Calculated properties

PBE0-1/3+SOC gives MgBe2SeS2 (space group Cc) (+1.2% [001] uniaxial strain) a calculated minimum direct band gap of 5.219 eV, a ΔE vs. the undeformed cell of 0.839 meV atom⁻¹ and a uniaxial tensile stress (negative in compression) of 1.270 GPa.

Experimentally, MgTe (F-43m) at ambient pressure has a band gap of 3.6 eV. evGW@r2SCAN predicts that MgTe (space group P42/mnm) (at 1 GPa) has a calculated minimum direct band gap of 4.506 eV.